HfTiMo2C4 (C2/m), (010) surface, 6.2 Å film by DFT (PBE) => surface energy σ 2.88 J m-2
Sr2FeO4, (001) film, about 12 Å thick (on the ordered crystal's own axes), with Mg for the outermost Sr by DFT (PBE) => density of states within about 0.2 eV of the Fermi energy 0.179 states/eV per atom, max. atomic spin moment ms 2.609 Bohr magnetons
cubic ordered BaSe0.75S0.25 (No. 221) by PBEsol+D3 => formation enthalpy -2.07 eV/atom
3R-CaSi2 (R-3m), (11-20) surface, 7.6 Å film by DFT (PBEsol) => E_vac − EF 3.54 eV
orthorhombic Sn8PdPt (No. 21) by DFT (LDA) => density of states within about 0.2 eV of the Fermi energy 0.358 states/eV per atom
cubic HgBa (No. 221), (110) surface plane, 14.4 Å film by DFT (r2SCAN) => E_vac − EF 2.52 eV
TiNiSi4 (R-3m), (11-20) surface, 5.5 Å film by RPBE => theoretical band gap Eg 0.00 eV
rhombohedral Ga2InAs3 (No. 146), titanium at the indium position (site 2 of 2), 1 in 4 by HSE03 (remark: doubtful) => theoretical maximum bandgap in the neighbourhood of the Fermi energy 0.284 eV
orthorhombic FeCrTe2 (No. 44) by DFT (LDA) => theoretical band gap Eg 0.00 eV
ordered Sc0.5In0.5N, (110) slab, about 9 Å thick ({100} on the underlying cubic axes), with Ga for the outermost Sc by DFT (PBEsol) => density of states within about 0.2 eV of the Fermi energy 0.071 states/eV per atom
hexagonal BeZrSi (No. 194), (11-20) surface plane, 9.3 Å film by PET-OMat-S (machine-learned potential) => surface energy σ 2.15 J m-2
monoclinic ordered In0.4Ga0.6As (No. 5), (100) surface plane, 9.2 Å film by DFT (PBEsol) => electron affinity χ 4.01 eV
monoclinic ordered Zr0.25Ti0.75Si (No. 6), neutral missing titanium atom (site 2 of 3), 32-atom cell, from the pure elements by DFT (LDA) (remark: doubtful: it includes the strain energy of another functional's geometry) => formation enthalpy 3.53 eV
rhombohedral Hf2CdCuO6 (No. 146) by DFT (PBEsol) => ρ_calc 8.684 g/cm^3, average nearest-neighbor distance ⟨dNN⟩ 2.056 Å, lattice constant a 5.411 Å, length of lattice vector c 14.23 Å, Hf–neighbour distance averaged over the 6 closest atoms 2.083 Å
monoclinic CGe4Si7 (No. 8), gallium at the germanium position (next to 2 Ge and 2 Si), 8.33% Ga by DFT (r2SCAN) => density of states within about 0.4 eV of the Fermi energy 0.099 states/eV per atom
wurtzite HgTe (No. 186), (10-10) surface plane, 4.0 Å film by HSE03 => theoretical smallest direct gap 1.443 eV [experiment: bulk HgTe (F-43m): band gap = 0 eV (a semimetal, at an unstated temperature)]